{"compound": "Ge2Mo3SiTi3", "space_group": "P-62m", "system": "+2% [0001] uniaxial strain", "method": "DFT-LDA", "DOS near EF (about ±0.2 eV) [states/eV per atom]": 0.927, "strain energy per atom [meV atom⁻¹]": 3.716, "σ (uniaxial, tension positive) [GPa]": 3.966}
{"compound": "calcium trisulfide (CaS3)", "space_group": "P-421m", "method": "DFT (PBEsol)", "Debye temperature from elastic wave velocities [K]": 397.7}
{"compound": "K2YO6I", "space_group": "Fm-3m", "system": "+1% biaxial strain in the (001) plane", "method": "MACE-MPA-0 (machine-learned potential)", "mean atomic volume [Å^3/atom]": 14.8}
{"compound": "barium fluorosilicate (BaSiF6)", "space_group": "Fm-3m", "system": "+4.5% biaxial strain in (001), no Poisson relaxation", "method": "PET-MAD-S 1.6 (machine-learned potential)", "strain energy per atom [meV atom⁻¹]": 26.76, "⟨σ∥⟩ (tension positive) [GPa]": 4.031}
{"compound": "GeInMn2", "space_group": "P4/mmm", "method": "DFT (PBEsol)", "compression modulus [GPa]": 131}
{"compound": "ordered Ta0.5Nb1.5Sn", "space_group": "Amm2", "method": "PET-OMat-S (machine-learned potential)", "remark": "without LO-TO splitting", "highest optical phonon frequency at Γ [cm⁻¹]": 208}
{"compound": "Au6CdPd", "space_group": "I4/mmm", "method": "LDA (VWN)", "DOS near EF (about ±0.2 eV) [states/eV per atom]": 0.355}
{"compound": "MoP", "space_group": "P-6m2", "system": "-1% biaxial strain in the (11-20) plane", "method": "r2SCAN meta-GGA", "mean atomic volume [Å^3/atom]": 14.2, "expt.": "unstrained MoP (P-6m2): volume = 14.35 Å³/atom (diffraction)"}